Simulation summary

GePt2Se2Sn (space group P2_1), -3% biaxial strain parallel to (001) / r2SCAN / calculated band gap 0.50 eV
AuGaSe2 (space group R-3m) / B1WC / calculated band gap 0.86 eV
TeO3 (space group R-3c), -2.4% uniaxial strain along [0001], other dimensions held / HSE06 / calculated band gap 3.31 eV; vs experiment: unstrained TeO3 (R-3c): band gap 3.1 eV (reanalysis of a published diffuse reflectance spectrum)
Bi3La6PTe2 (space group C2/m) / r2SCAN+SOC / calculated band gap 0.00 eV